Simulation summary

FeCu2 [P21/m] by GGA-PBEsol (remark: not the ground state) => lattice constant a 3.622 Å, lattice constant b 3.581 Å, lattice constant c 5.554 Å, density 8.916 g/cm³, mean distance to the nearest neighbour 2.487 Å, β of the conventional cell 109.0 °
monoclinic TiZrN₂ [C2/m, monoclinic], [100] axis strained uniaxially by -1.5% by r²SCAN => lattice constant a 10.23 Å, lattice constant b 3.147 Å, lattice constant c 5.464 Å, density 6.407 g/cm³, mean distance to the nearest neighbour 2.158 Å, shortest distance from Ti to its first shell of neighbours 2.125 Å
gamma''-Ni₃Nb [I4/mmm, tetragonal], (001) plane strained biaxially by +0.75% by r²SCAN => lattice constant a 3.632 Å, lattice constant c 7.359 Å, density 9.202 g/cm³, mean distance to the nearest neighbour 2.568 Å, shortest distance from Ni to its first shell of neighbours 2.568 Å, longest distance from Ni to its first shell of neighbours 2.585 Å [experiment: unstrained Ni3Nb (γ'' (body-centred tetragonal), I4/mmm): a = 3.624, c = 7.406 Å]
trigonal HfLaSbO₆ [P312, trigonal], (112̄0) plane strained biaxially by -0.5% by r²SCAN => lattice constant a 5.369 Å, lattice constant c 5.122 Å, density 6.917 g/cm³, mean distance to the nearest neighbour 2.052 Å, shortest distance from Sb to its first shell of neighbours 1.990 Å, longest distance from Sb to its first shell of neighbours 1.994 Å
trigonal ReMoTiS₆ [P3m1, trigonal] by r²SCAN+rVV10 => lattice constant a 3.248 Å, lattice constant c 17.90 Å, density 5.304 g/cm³, mean distance to the nearest neighbour 2.405 Å, shortest distance from Ti to its first shell of neighbours 2.402 Å, longest distance from Ti to its first shell of neighbours 2.418 Å
orthorhombic SnCdO₂ [Pmn2₁, orthorhombic] by r²SCAN => lattice constant a 3.276 Å, lattice constant b 11.61 Å, lattice constant c 3.358 Å, density 6.840 g/cm³, mean distance to the nearest neighbour 2.252 Å
Mg2CdZnS4 [Cm], at 6 GPa by r²SCAN => lattice constant a 6.752 Å, lattice constant b 11.66 Å, lattice constant c 12.84 Å, density 3.549 g/cm³, mean distance to the nearest neighbour 2.341 Å, shortest distance from Mg to its first shell of neighbours 2.365 Å
Na5HF4 [C2/m], +0.5% biaxial strain in the (010) plane by HSE => lattice constant a 11.01 Å, lattice constant b 3.293 Å, lattice constant c 8.129 Å, density 2.487 g/cm³, mean distance to the nearest neighbour 2.325 Å, shortest distance from Na to its first shell of neighbours 2.318 Å
orthorhombic Zn₂MoTi₂Zr [Cmmm, orthorhombic] by r²SCAN => lattice constant a 4.506 Å, lattice constant b 13.38 Å, lattice constant c 3.297 Å, density 6.911 g/cm³, mean distance to the nearest neighbour 2.735 Å, shortest distance from Zr to its first shell of neighbours 2.792 Å
hexagonal Zr₂SiC [P6₃/mmc, hexagonal], (0001) plane strained biaxially by -0.5% by r²SCAN => lattice constant a 3.308 Å, lattice constant c 13.61 Å, density 5.731 g/cm³, mean distance to the nearest neighbour 2.441 Å, shortest distance from C to its first shell of neighbours 2.307 Å, longest distance from C to its first shell of neighbours 2.307 Å
tetragonal ZrHf₃O₈ [I4̄2m, tetragonal], (001) plane strained biaxially by -1% by r²SCAN => lattice constant a 5.016 Å, lattice constant c 10.47 Å, density 9.516 g/cm³, mean distance to the nearest neighbour 2.050 Å, shortest distance from Zr to its first shell of neighbours 2.062 Å, longest distance from Zr to its first shell of neighbours 2.062 Å
triclinic C₁₄H₁₂O₈S₄ [P1̄, triclinic], (001) plane strained biaxially by +1% by HSE06+D3 => lattice constant a 6.909 Å, lattice constant b 8.045 Å, lattice constant c 8.406 Å, density 1.639 g/cm³, mean distance to the nearest neighbour 1.247 Å, shortest distance from C to its first shell of neighbours 1.087 Å [experiment: C14H12O8S4 (P-1): a = 6.867, b = 7.878, c = 8.434 Å (single crystal, 100 K, single-crystal X-ray diffraction, on the paper's own axes)]
orthorhombic Cu₂Se₃ [Cmcm, orthorhombic] by r²SCAN+rVV10 => lattice constant a 6.292 Å, lattice constant b 12.80 Å, lattice constant c 5.284 Å, density 5.681 g/cm³, mean distance to the nearest neighbour 2.385 Å, shortest distance from Cu to its first shell of neighbours 2.425 Å
Sn4Si3Ge [P3m1] by HSE => lattice constant a 4.260 Å, lattice constant c 13.91 Å, density 4.796 g/cm³, mean distance to the nearest neighbour 2.491 Å, shortest distance from Sn to its first shell of neighbours 2.604 Å, longest distance from Sn to its first shell of neighbours 2.843 Å
Pd7PbP2 [I4/mmm], +1.2% biaxial strain in the (001) plane by r²SCAN => lattice constant a 4.048 Å, lattice constant c 19.71 Å, density 10.43 g/cm³, mean distance to the nearest neighbour 2.516 Å, shortest distance from Pb to its first shell of neighbours 2.862 Å, longest distance from Pb to its first shell of neighbours 2.952 Å
orthorhombic GeSi₄ [Imm2, orthorhombic] by r²SCAN => lattice constant a 3.876 Å, lattice constant b 19.37 Å, lattice constant c 5.479 Å, density 2.986 g/cm³, mean distance to the nearest neighbour 2.362 Å